Calculated properties

G0W0 from r2SCAN run on LiCsO [No. 64] finished: calculated G₀W₀ quasiparticle band gap = 4.45 eV
G0W0 from r2SCAN run on Ti2O3(HF)(OH)F·2H2O [P-1] finished: calculated G₀W₀ quasiparticle band gap = 4.74 eV
G0W0 from r2SCAN run on MoNbInO₇ [No. 11] finished: calculated G₀W₀ quasiparticle band gap = 3.08 eV
G0W0 from r2SCAN run on SrBaSi₂N₄ [No. 36] finished: calculated G₀W₀ quasiparticle band gap = 4.55 eV
G0W0 from r2SCAN run on InClF₂ [No. 74] finished: calculated G₀W₀ quasiparticle band gap = 4.74 eV
G0W0 from r2SCAN run on RbNb3O7(O2) [C2/m] finished: calculated G₀W₀ quasiparticle band gap = 4.11 eV
G0W0 from r2SCAN run on Pt4Br7F9 [P1] finished: calculated G₀W₀ quasiparticle band gap = 2.97 eV
G0W0 from r2SCAN run on InZn₈LiSe₇S₃ [No. 10] finished: calculated G₀W₀ quasiparticle band gap = 2.77 eV
G0W0 from r2SCAN run on GaSnF7 [P21] finished: calculated G₀W₀ quasiparticle band gap = 7.55 eV
G0W0 from r2SCAN run on BeGeN2 [Pna21] finished: calculated G₀W₀ quasiparticle band gap = 5.52 eV; vs experimental value: BeGeN2 (Pmc21): band gap = 4.9 eV (powder, diffuse reflectance)
G0W0 from r2SCAN run on Na₄B₃H₁₂Br [No. 111] finished: calculated G₀W₀ quasiparticle band gap = 9.26 eV
G0W0 from r2SCAN run on AlKTe₂ [No. 15], against: water finished: calculated G₀W₀ quasiparticle band gap = 3.67 eV
G0W0 from r2SCAN run on W₄V₅Bi₄TlO₃₂ [No. 1] finished: calculated G₀W₀ quasiparticle band gap = 2.38 eV
G0W0 from r2SCAN run on SnCaRb₂O₄ [No. 60] finished: calculated G₀W₀ quasiparticle band gap = 4.93 eV
G0W0 from r2SCAN run on AlGa₃Sm₄Sr₄O₁₆ [No. 8] (remark: 4f levels left out) finished: calculated G₀W₀ quasiparticle band gap = 6.26 eV
G0W0 from r2SCAN run on InZn₂LiSeS₃ [No. 10] finished: calculated G₀W₀ quasiparticle band gap = 3.00 eV
G0W0 from r2SCAN run on Al₄LiFrSb₂Te₄ [No. 119] finished: calculated G₀W₀ quasiparticle band gap = 2.24 eV
G0W0 from r2SCAN run on calcium metaborate(I) finished: calculated G₀W₀ quasiparticle band gap = 8.56 eV
G0W0 from r2SCAN run on TiSi2N4 [P-3m1] finished: calculated G₀W₀ quasiparticle band gap = 1.69 eV
G0W0 from r2SCAN run on TaBiLi₂O₆ [No. 146] finished: calculated G₀W₀ quasiparticle band gap = 3.30 eV
G0W0 from r2SCAN run on TiPb₂O₄ [No. 135], atoms: as cut, against: water finished: calculated G₀W₀ quasiparticle band gap = 2.94 eV
G0W0 from r2SCAN run on AsSe2 [C2] finished: calculated G₀W₀ quasiparticle band gap = 1.23 eV
G0W0 from r2SCAN run on MgHf2N3F [R-3m] finished: calculated G₀W₀ quasiparticle band gap = 2.40 eV
G0W0 from r2SCAN run on VNbO₅ [No. 62] finished: calculated G₀W₀ quasiparticle band gap = 3.53 eV
G0W0 from r2SCAN run on Ba₃Na₂O₄ [No. 166] finished: calculated G₀W₀ quasiparticle band gap = 4.43 eV
G0W0 from r2SCAN run on cadmium diphosphide [No. 33] finished: calculated G₀W₀ quasiparticle band gap = 2.15 eV; vs experimental value: CdP2 (P43212): band gap = 2.06 eV (single crystal, 300 K)
G0W0 from r2SCAN run on BiCdSbO6 [P312] finished: calculated G₀W₀ quasiparticle band gap = 2.41 eV
G0W0 from r2SCAN run on LiAlTe2 [I-42d], against: water finished: calculated G₀W₀ quasiparticle band gap = 3.74 eV
G0W0 from r2SCAN run on K₆MgTa₂P₆O₂₄ [No. 147] finished: calculated G₀W₀ quasiparticle band gap = 6.89 eV
G0W0 from r2SCAN run on RaPo [No. 225] finished: calculated G₀W₀ quasiparticle band gap = 2.85 eV
G0W0 from r2SCAN run on Na2MgB4C4 [P2/c] finished: calculated G₀W₀ quasiparticle band gap = 2.02 eV
G0W0 from r2SCAN run on Sn₃PbO₈ [No. 15] finished: calculated G₀W₀ quasiparticle band gap = 2.46 eV